Task: estimate the r2SCAN result for MgVP$_{2}$ (P6$_{3}$/mmc).
Answer: net spin moment 0.2 μB per atom

In experiments on AgCl (Fm-3m), the electronic permittivity is 4 and the refractive index is 2.0105 (at 1500 nm, 297.05 K).
Q: What does BLYP give for rock-salt AgCl (Fm$\bar{3}$m)?
A: The average high-frequency dielectric constant is 4.657, the zero-frequency electronic refractive index (directional average) is 2.158 and the extraordinary minus ordinary refractive index is 0.000.

In the lab, Nb3Ir (Pm-3n) shows a volume of 16.89 Å³/atom (diffraction).
Task: estimate the LDA result for Nb3Ir (Pm-3n).
Answer: volume per atom 17 Å³ per atom

Q: What does r2SCAN give for Ag$_{2}$AlInTe$_{4}$ (P222$_{1}$) (2 + 2 superlattice)?
A: The formation energy from the elements is -0.4 eV atom⁻¹.

Task: estimate the PET-OMat-S+D3(BJ) (machine-learned potential) result for CdHgZn2Se2Te2 (Pmm2) (2 + 2 superlattice).
Answer: formation energy from the elements -0.4 eV atom⁻¹

Task: estimate the PBE result for GaBiSb$_{2}$Se$_{6}$ (P1) (1 + 1 superlattice).
Answer: CBM effective mass 0.54 m_e

Task: estimate the PET-OMat-S (machine-learned potential) result for Cu$_{2}$RhNiAl$_{4}$ (Pmm2).
Answer: Voigt–Reuss–Hill shear modulus 50.63 GPa, Young's modulus (Voigt–Reuss–Hill average) 135.7 GPa, max. Γ phonon freq. (computed cell) 340.7 1/cm, Hill-averaged Poisson ratio 0.341, speed of sound (longitudinal, polycrystalline) 5.760 km/s and transverse sound velocity v$_{t}$ of the polycrystalline aggregate 2.832 km/s

Q: What does PBE give for In$_{2}$AlGaP$_{2}$As$_{2}$ (P1) (2 + 2 superlattice)?
A: The density ρ is 4.466 g/cm^3, the mean nearest-neighbor separation is 2.467 Å, the unit-cell parameter a is 7.157 Å, the unit-cell edge length b is 7.168 Å, the cell length c is 8.268 Å and the mean bond length at the Ga site for 4-fold coordination is 2.487 Å.

Q: What does PBE+D3(BJ) give for a sheet of WS2 (two layers, parallel, S over S)?
A: The calculated energy band gap is 1.7 eV.

Q: What does GFN1-xTB (tight binding) give for TiMoS4 (P-6m2) (remark: doubtful: it relaxed to a cell whose proportions differ from the given one's by over 8%)?
A: The B$_{0}$ is 54 GPa.

Q: What does optB88-vdW give for WSeS (P-6m2) (4 + 4 superlattice)?
A: The volume per atom is 20 Å³ per atom.

Q: What does PBEsol give for CoPd$_{2}$Ni$_{2}$ (R3m)?
A: The formation energy from the elements is 0.1 eV atom⁻¹.